{"compound": "monoclinic WSnNa6O8", "space_group": "P2, No. 3", "method": "r2SCAN", "calculated smallest direct gap [eV]": 3.070}
{"compound": "MoS2", "system": "ultrathin sheet, strained +1.6% along both in-plane axes", "method": "revPBE", "calculated smallest direct gap [eV]": 1.628}
{"compound": "tetragonal Ga2YLaO6", "space_group": "P4/mmm, No. 123", "method": "HSEsol", "calculated smallest direct gap [eV]": 4.934}
{"compound": "cubic perovskite RbZnF3", "space_group": "Pm-3m", "system": "+1.5% biaxial strain in the (111) plane", "method": "r2SCAN+D3(BJ)", "calculated smallest direct gap [eV]": 6.087}
{"compound": "hexagonal HfS2", "space_group": "P63/mmc, No. 194", "method": "PBEsol0", "calculated smallest direct gap [eV]": 2.384}
{"compound": "monoclinic SiO2", "space_group": "C2, No. 5", "method": "PBE", "calculated smallest direct gap [eV]": 5.729, "measured": "SiO2 (P42/mnm): optical gap = 8.75 eV (single crystal, 290 K, optical absorption threshold)"}
{"compound": "Ga6Te3Se2S", "system": "ultrathin sheet, strained +1% along both in-plane axes", "method": "HSE06@PBE", "calculated smallest direct gap [eV]": 2.111}
{"compound": "SnHgCl4", "system": "ultrathin sheet", "method": "HSE03", "calculated smallest direct gap [eV]": 2.953}
{"compound": "rhombohedral Al2PAs", "space_group": "R3m, No. 160", "system": "ε_biax = -1.2% in the (0001) plane", "method": "HSE06@PBE", "calculated smallest direct gap [eV]": 2.952}
{"compound": "monoclinic Ag4SeTe", "space_group": "Pc, No. 7", "system": "under 0.5 GPa", "method": "HSE06@PBE", "calculated smallest direct gap [eV]": 0.509}
{"compound": "hexagonal Ge2Sb2Te5", "space_group": "P-3m1", "system": "+2% uniaxial strain along [1-100]", "method": "PBE0@PBE", "calculated smallest direct gap [eV]": 0.923, "measured": "unstrained Ge2Sb2Te5 (hexagonal, P-3m1): optical gap = 0.5 eV"}
{"compound": "trigonal Hg3S2Se", "space_group": "P3m1, No. 156", "system": "under 2 GPa", "method": "PBE0", "calculated smallest direct gap [eV]": 0.591}